With LDA (VWN), we obtain for a 2D sheet of PbSnO₂ (+1% biaxial strain in its plane) a calculated smallest direct gap of 2.318 eV. Calculations on a 2D sheet of PbSeO₃ (+1.5% biaxial strain in its plane) with PBE0@PBE yield a calculated smallest direct gap of 5.706 eV. With DFT-LDA, we obtain for Zn₂SnGeO₆ (R3, #146) (+2% biaxial strain in the (0001) plane) a calculated smallest direct gap of 0.854 eV. Calculations on Mg₂ZnO₃ (P3̄m1, #164) with GW (G₀W₀@PBE) yield a calculated smallest direct gap of 4.788 eV. Calculations on PbZnS₂ (P3m1, #156) with HSE06@PBE yield a calculated smallest direct gap of 2.321 eV. Calculations on BeBrCl (Pbam, #55) (-3% uniaxial strain along [001]) with GW (G₀W₀@PBE) yield a calculated smallest direct gap of 8.450 eV. Calculations on Sr2HgP2 (Ibam) with HSE06 hybrid DFT yield a calculated smallest direct gap of 1.124 eV. With GW (G₀W₀@PBE), we obtain for In2PAs (P-4m2) a calculated smallest direct gap of 0.630 eV. Calculations on CSiO₄ (C2, #5) with PBEsol0 yield a calculated smallest direct gap of 8.815 eV. Calculations on Y2HfTiO7 (Cm) (+1% biaxial strain in the (100) plane, other dimensions held) with GGA-PBEsol yield a calculated smallest direct gap of 4.285 eV. Calculations on In₂GaAlS₆ (P6̄m2, #187) with GW (G₀W₀@PBE) yield a calculated smallest direct gap of 1.278 eV. Experiment gives Ga3AlN4 (alloy, P63mc) a band gap of 3.95 eV (film, 106 nm, 300 K, spectroscopic ellipsometry). With PBEsol+D3, we obtain for Ga₃AlN₄ (Pm, #6) (at 15 GPa) a calculated smallest direct gap of 2.968 eV.